When Na (Im-3m) is measured, the volume is 37.98 Å³/atom (78 K, diffraction).
Q: What does DFT (PBE) give for Na (Im-3m)?
A: The volume per atom is 36.5 A^3/atom.

Task: estimate the HSE06 hybrid DFT result for Hg substituting for Cd (site 3 of 4) in Cd6Se5Te (R3) (1 in 12).
Answer: computed widest gap in the density of states around E$_{F}$ 1.462 eV and computed E$_{gap}$ (HOMO-LUMO) 1.462 eV

Task: estimate the DFT (PBE) result for SrHBr (P4/nmm).
Answer: computed widest gap in the density of states around E$_{F}$ 3.783 eV and computed E$_{gap}$ (HOMO-LUMO) 3.783 eV

When the (110) surface of CdTe (F-43m) is measured, the ionisation energy is 5.8 eV ((110) face).
Q: What does r2SCAN meta-GGA give for CdTe(110) (9.2 Å slab)?
A: The VBM depth below vacuum is 5.51 eV.

Q: What does PET-OMat-S (machine-learned potential) give for a neutral vacancy on the zirconium sublattice in PtSi$_{2}$Zr (Pmma) (32-atom supercell, elemental reference states)?
A: The formation energy E$_{f}$ is 3.16 eV.

Task: estimate the DFT (PBE) result for AgCu$_{2}$Ni(010) (P2$_{1}$/m) (6.6 Å slab).
Answer: work function Φ 4.08 eV

When Ag (Fm-3m) is measured, the volume is 16.87 Å³/atom (diffraction).
Task: estimate the SCC-DFTB (tight binding) result for Ag.
Answer: volume per atom 19.3 A^3/atom

Task: estimate the DFT (PBEsol) result for NaSbTe$_{2}$(11$\bar{2}$0) (R$\bar{3}$m) (6.5 Å slab).
Answer: CBM depth below vacuum 4.19 eV

Q: What does DFT (PBEsol) give for AlCoCuTi (Pmm2)?
A: The computed band gap E$_{g}$ is 0.00 eV.

Q: What does PET-OMAD-S+D3(BJ) (machine-learned potential) give for InSe (R3m)?
A: The volume per atom is 27.3 A^3/atom.

Q: What does MACE-MPA-0 (machine-learned potential) give for neutral indium on the arsenic site (next to 3 Ga and 1 In) in As$_{2}$Ga$_{2}$InSb (P3m1) (24-atom supercell, elemental reference states)?
A: The formation energy E$_{f}$ is 1.18 eV.

Q: What does PET-OMat-S (machine-learned potential) give for InLa$_{2}$Ni$_{2}$ (P4/mbm)?
A: The volume per atom is 22.7 A^3/atom.

Task: estimate the DFT (PBE) result for ordered Ga$_{0.2}$Al$_{0.8}$Sb(100) (Imm2) (4.4 Å slab).
Answer: CBM depth below vacuum 3.49 eV

Q: What does DFT (PBE) give for ordered In$_{0.25}$Ga$_{0.75}$Sb(11$\bar{2}$0) (R3m) (11.2 Å slab)?
A: The surface energy σ is 0.38 J m-2.

Task: estimate the r2SCAN meta-GGA result for the (001) surface of IrO2 (P42/mnm) (7.9 Å film).
Answer: work function Φ 4.97 eV

Task: estimate the DFT (PBE) result for a neutral vacancy on the bismuth sublattice in NaCl-type BiY (calculated in a cell of 32 atoms).
Answer: mean outward NN displacement Δr around the defect 0.018 Å and maximum host-atom displacement 0.021 Å